Computed values

Calculations on triclinic Ca4HfN4 (space group P-1, No. 2) with HSE06 yield a calculated bandgap energy of 2.1 eV. With r²SCAN+rVV10, we obtain for a (111)-oriented antifluorite Ca2Ge surface a VBM depth below vacuum of 2.9 eV. Calculations on interstitial Li in alpha-As2Te3 (space group C2/m) with the study of a defect (r²SCAN+rVV10, against HSE06's band edges) yield a defect formation energy at mid-gap under the most favorable growth conditions of 0.56 eV and a formation energy of the interstitial with the Fermi level at midgap, referenced to the pure element of -1.20 eV. With BEEF-vdW, we obtain for Gd3In5O12 (space group Ia-3d) a calculated bandgap energy of 1.9 eV. With r²SCAN+rVV10, we obtain for a (10-1)-oriented monoclinic In2Se5 surface (space group C2, No. 5) a surface energy per unit area of 0.2 J/m2. With the study of adsorption in HSE06+D4 (starting from r²SCAN+rVV10's structures), we obtain for a (100)-oriented tetragonal Sc2GeS surface (space group I4_1/amd, No. 141) (slab: large) an E_ads(H) from HSE06+D4 of -0.14 eV. Calculations on orthorhombic Hf4BN2 (space group Cmcm, No. 63) with r²SCAN yield an elastic shear modulus of 130 GPa and a Young's modulus of 326 GPa. Calculations on a (20-21)-oriented hexagonal MoSn2 surface (space group P6_222, No. 180) with r²SCAN yield a WF of 4.4 eV. Calculations on Hf8Si(CN2)3N10 (space group C2/m) (no spin) with r²SCANh yield a mass density of 8.11 g/cm3. Calculations on monoclinic Sc6SiS5 (space group C2/m, No. 12) with r²SCAN+rVV10 yield a mass density of 3.51 g/cm3, an E_compound − E_competing phases of 3 meV per atom, a cohesive energy of 5.73 eV atom⁻¹ and a DOS at E_F of 0.41 per eV per atom. With r²SCAN+rVV10, we obtain for tetragonal Sr3CdO (space group P4/mmm, No. 123) a mass density of 4.65 g/cm3, an E_compound − E_competing phases of 31 meV per atom, a cohesive energy of 3.33 eV atom⁻¹ and a DOS at E_F of 0.64 per eV per atom. With revTPSS, we obtain for orthorhombic LaRhCu (space group Imma, No. 74) a heat of formation of -0.4 eV atom⁻¹. Calculations on a (110)-oriented orthorhombic UWC2 surface (space group Pnma, No. 62) with r²SCAN yield a surface energy per unit area of 2.5 J/m2. Calculations on clinopyroxene MgGeO3 (space group C2/c) with r²SCAN yield an elongation ratio of the Wulff shape of 1.197, an equilibrium crystal shape (ECS) flatness of 1.2, a fraction of the Wulff shape covered by the predominant {hkl} family of 44 %, a weighted surface energy of the Wulff shape of 1.14 J/m2, a formation energy at a particle size of 5 nm of -2.247 eV atom⁻¹ and a Wadell sphericity of the Wulff polyhedron of 0.90. Experimentally, Bi2Te2S (R-3m) has a band gap of 0.22 eV (polycrystal, from the Seebeck coefficient against temperature). Calculations on orthorhombic Bi2Te2S (space group Pnma, No. 62) with HSE06 yield a calculated E_g (direct) of 0.95 eV. Calculations on rhombohedral RbHoO2 (space group R-3m, No. 166) with r²SCAN yield an ionisation energy of a hydrogen-like donor of 69.28 meV, an a_B* of a hydrogen-like donor of 7.5 Å and a static relative permittivity ε_r screening a point charge of 14.0. Calculations on trigonal Ca3Cu2Pb2P4 (space group P-3m1, No. 164) (scheme: MBD-FI, parts: layers) with HSE06+TS yield a HSE06+TS exfoliation energy of 34.4 meV/Å^2. With r²SCAN, against HSE06's band edges, we obtain for a S interstitial defect (S_i) in orthorhombic Sr2SnO4 (space group Cmce, No. 64) a position of the defect's donor level below E_CBM of 2.80 eV, a defect acceptor level above the valence band edge of 3.51 eV and a distance of the deepest charge transition level from the closer band edge of 1.81 eV. As measured, CuC2S2O6F6 (P-1) has a volume of 13.02 Å³/atom (diffraction). Calculations on triclinic CuC2S2O6F6 (space group P-1, No. 2) with r²SCAN+U+rVV10 yield a volume per atom of 12 Å³ per atom. Calculations on a dilute solid solution of calcium in rhombohedral Ti3N (space group R-3c, No. 167) with r²SCAN yield a calcium heat of solution of 2.74 eV, a dissolution energy of calcium at saturation of 2.74 eV and a misfit volume of Ca of 8.4 Å³. With r²SCAN, we obtain for a neutral vacant Pd site (VPd) in monoclinic Sr2PdTl3 (space group Cm, No. 8) (Pd-rich) a defect formation enthalpy ΔH_f of 1.2 eV. With r²SCAN, we obtain for a (001)-oriented CrB-type NbB surface a surface energy per unit area of 3.3 J/m2. Calculations on hexagonal Na3Sc2Pb3 (space group P6_3/mcm, No. 193) with r²SCAN yield a heat of formation of -0.4 eV atom⁻¹. Calculations on Mg8Au6Al (space group R-3) with r²SCAN yield a volume per atom of 20 Å³ per atom.